Simulation summary

r²SCAN gives Rh7Li (Fm-3m) a volume of 13.4 Å³/atom. HSE06 predicts that tetragonal HfMg₄Sc₆Zr (No. 139) has a density of states within about 0.4 eV of the Fermi level of 0.721 states/eV per atom. PBEsol+DMFT predicts that Co5B2 (Cmmm) has a largest lasting moment of a d shell in the paramagnet of 0.703 μB, a largest instantaneous moment of a d shell of 1.600 μB and a mass enhancement of the quasiparticles of 1.893. HSE06 predicts that cubic BaKSb (No. 216) has a lattice constant a of 8.243 Å, a density of 3.536 g/cm³ and a mean distance to the nearest neighbour of 3.569 Å. PBEsol+SOC gives hexagonal Ga₂GeNa₂Sn (No. 187) a computed band gap of 0.00 eV. PET-OMat-S+D3(BJ) (machine-learned potential) predicts that hexagonal Hg₃S₂Se (No. 186) (+2% biaxial strain in the (0001) plane) has an energy relative to the unstrained cell of 5.514 meV/atom and a mean in-plane stress, positive in tension of 1.603 GPa. In experiments on unstrained InGaZnO4 (amorphous), the electron mass is 0.34 m_e. r²SCAN predicts that rhombohedral IGZO (No. 160) (+1.5% biaxial strain in the (10-10) plane, other dimensions held) has a mean electron mass of 0.21 m_e. HSE06 predicts that Mg2AuInS4 (I-42m) (+1% biaxial strain in the (001) plane) has a volume of 23.5 Å³/atom. rVV10+U+SOC gives cubic perovskite samarium nickelate (started as P4/mmm) a density of states within about 0.2 eV of the Fermi level of 0.108 states/eV per atom, a largest spin moment on one atom of 4.864 μB and a largest orbital moment on one atom, in size of 1.458 μB. r²SCAN gives orthorhombic B₄CoFe₂La₂Pt (No. 21) (-0.75% uniaxial strain along [001]) a longest distance from B to its first shell of neighbours of 2.112 Å and a mean transverse strain of 0.183 %. HSE06+D3(BJ) predicts that hexagonal Br₃GeH (No. 173) has a computed smallest direct gap of 4.795 eV and a hole mass (harmonic mean over directions) of 2.123 m_e. r²SCAN gives orthorhombic As₄MgSn₂Zn (No. 42) a computed band gap of 0.21 eV. As measured, unstrained MnNiSb (F-43m) has an ordered moment of 3.79 μB (for Mn, 15 K, polarized neutron scattering). PBEsol predicts that C1b MnNiSb (+2.25% biaxial strain in the (001) plane, other dimensions held) has a density of states within about 0.2 eV of the Fermi level of 0.257 states/eV per atom, a mean Fermi velocity of 7.851 10⁵ m/s, a spin polarisation near the Fermi level of 93.98 %, a largest spin moment on one atom of 3.668 μB, an energy relative to the unstrained cell of 13.68 meV/atom and a mean in-plane stress, positive in tension of 5.664 GPa. r2SCAN+D3(BJ) predicts that trigonal S₇TaTeW₃ (No. 156) has an elastic constant C33 of 55.49 GPa, an elastic constant C44 of 14.01 GPa and a Poisson's ratio (Hill average) of 0.229. AK13 predicts that monoclinic CaO₅Sn₂ (No. 15) has a hole mass (harmonic mean over directions) of 2.375 m_e. WC gives hexagonal vanadium diboride (on the lattice of MnB2) a density of states within about 0.4 eV of the Fermi level of 0.367 states/eV per atom. LDA gives trigonal Au₇Pt₂ (No. 162) (remark: doubtful: it includes the strain energy of another functional's geometry) an energy of formation of 0.05 eV/atom. r2SCAN+D3(BJ) predicts that TiPt2S2Se4 (P3m1) (on the lattice of ZrPt2S2Se4) has a mean distance to the nearest neighbour of 2.491 Å and a mean distance from the Ti site to its 6 nearest neighbours of 2.539 Å. r²SCAN predicts that tetragonal In₅PSb₄ (No. 82) (at 3 GPa) has a shear modulus (Hill average) of 24.96 GPa, a Young's modulus (Hill average) of 65.93 GPa, an elastic constant C11 of 88.90 GPa, an elastic constant C12 of 44.09 GPa and an elastic constant C13 of 50.58 GPa. r²SCAN gives rhombohedral In₃Te₂ (No. 166) (at 3 GPa) a volume of 28.8 Å³/atom. SCAN predicts that YIn5AlN7 (R3m) has a computed smallest direct gap of 1.052 eV. vdW-DF-cx predicts that tetragonal Si₄TaW (No. 129) (remark: doubtful: it includes the strain energy of another functional's geometry) has an energy of formation of -0.42 eV/atom. PBEsol predicts that tetragonal CoCu₄Ni₅ (No. 123) (-2.4% uniaxial strain along [100]) has a largest spin moment on one atom of 1.643 μB, an energy relative to the unstrained cell of 5.098 meV/atom and a uniaxial stress, positive in tension of -6.493 GPa. r²SCAN gives monoclinic BaBrS (No. 12) a volume of 33.9 Å³/atom. SOGGA gives trigonal AgIn₉Ni₅ (No. 157) (+2% biaxial strain in the (0001) plane) a computed band gap of 0.00 eV. optPBE-vdW predicts that La4Rh4InPb (C2/m) has a density of states within about 0.2 eV of the Fermi level of 0.790 states/eV per atom. PBEsol gives tetragonal HfO₈Sn₃ (No. 89) a volume of 11.1 Å³/atom. r2SCAN+SOC gives Rh6PdCu (C2/m) (+1.5% biaxial strain in the (001) plane) a density of states within about 0.4 eV of the Fermi level of 1.334 states/eV per atom. r2SCAN+D3(BJ) predicts that orthorhombic C₄H₁₁NO₂Te (No. 31) (remark: doubtful: it relaxed to a cell whose proportions differ from the given one's by over 8%) has a mean electron mass of 0.94 m_e. PBEsol predicts that monoclinic Ge₂IrTa₂ (No. 12) has a volume of 16.1 Å³/atom. WC predicts that HfFe5 (F-43m) (+2% biaxial strain in the (001) plane, other dimensions held) has a density of states within about 0.2 eV of the Fermi level of 0.854 states/eV per atom, a spin polarisation near the Fermi level of -25.31 % and a largest spin moment on one atom of 2.786 μB. PBEsol gives tetragonal As₂CaMn (No. 139) (at 1.5 GPa) a computed band gap of 0.00 eV.